ZrRb2IBr5 in I4mm by r2SCAN+rVV10 => ab-plane hole mass 1.8 mₑ, c-axis hole effective mass 0.67 mₑ
Sc4GeSbSe2 in P2/m by r²SCAN => stiffness coefficient c46 14.1 GPa
Ba3NiSn2O9 in P-3m1 by r2SCAN+U => B0 112 GPa
CH3N4NaO2 in P2_1/c by r2SCAN+rVV10 => stiffness coefficient c44 28.6 GPa, stiffness coefficient c55 13.2 GPa, stiffness coefficient c66 7.4 GPa, stiffness coefficient c15 1.9 GPa, stiffness coefficient c25 5.7 GPa, stiffness coefficient c35 14.9 GPa
LaNi2RuB in P4/mmm by r²SCAN => Vzz at the B nucleus -0.24 ×10²¹ V/m², asymmetry parameter of the electric field gradient at B 0.00, abs(CQ) for B 0.239 MHz, highest B NQR frequency 0.120 MHz
Ir3RuNi in P2_1/m by r²SCAN => abs(CQ) for Ru 22.4 MHz, highest Ru NQR frequency 6.57 MHz
1T-chromium disulfide by r2SCAN+rVV10 => real part of the relative permittivity at 633 nm 5.2, imaginary dielectric function ε2(633 nm) 6.7
PtGeO4 in P2/m by r²SCAN => stiffness coefficient c46 68.2 GPa
Tc2P3 in C2/m by r²SCAN => real part of the relative permittivity at 633 nm 16, imaginary dielectric function ε2(633 nm) 12
copper pyrovanadate in C2/m by r2SCAN+U => largest local spin moment inside an integration sphere 0.71 μB [experiment: Cu2V2O7 (Fdd2): ordered moment 0.84 μB (for Cu, 5 K, neutron powder diffraction)]
Am5AgS8 in I-4 by r²SCAN => V/N 21.5 A^3/atom
NaFe2Cl6 in C2 by r2SCAN+U+rVV10 shifted to the HSE06 gap => calculated absorption threshold measured from the band-gap energy 0.82 eV, direct optical absorption onset E_onset at 10 μm⁻¹ 3.30 eV, coefficient of direct absorption for 589 nm light 0.55 per μm, theoretical maximum power conversion efficiency of a 0.5 μm thick solar cell from direct absorption 9.3 %
Tl3BS4 in C2 by r2SCAN+rVV10 => minimum boron–sulfur bond distance d_min 1.90 Å, minimum thallium–sulfur bond distance d_min 2.89 Å
Zn2AgMgBa in Imm2 by r²SCAN => real part of the relative permittivity at 633 nm -12, imaginary dielectric function ε2(633 nm) 8.3
C15H12Br2O in Cc by r2SCAN+rVV10 => minimum carbon–hydrogen bond distance d_min 1.08 Å, minimum carbon–oxygen bond distance d_min 1.22 Å, minimum C–C interatomic distance 1.38 Å, minimum carbon–bromine bond distance d_min 1.99 Å
mercury sulfide in P4_2/mnm by r2SCAN+rVV10 => solar absorptance of an opaque sample 75 %, light transmittance τv of a 10 nm layer 66 %, width of the hyperbolic frequency range 0.00 eV, average interband dielectric loss factor ε″ over the 800–2500 nm band 2.8